With r²SCAN, we obtain for UReB$_{3}$ (P6$_{3}$/mmc, #194) (uniaxially strained by +0.8% along [11-20]) a volume per atom of 11 A^3/atom. When unstrained UReB3 (P63/mmc) is measured, the volume is 11.40 Å³/atom (diffraction).
With PET-OMat-S (machine-learned potential), we obtain for CdHg$_{3}$STe$_{3}$ (Amm2, #38) a formation energy per atom of -0.2 eV per atom.
With BEEF-vdW, we obtain for Mg$_{2}$Ni$_{3}$O$_{8}$ (C2/m, #12) (remark: doubtful: it includes the strain energy of another functional's geometry) a formation energy per atom of -1.3 eV per atom.
Calculations on an ultrathin sheet of NbSe$_{2}$Cl$_{2}$ (uniaxial strain of +2% in the sheet plane, transverse to the shortest primitive vector, no Poisson relaxation) with HSE06 yield a calculated band gap of 2.1 eV.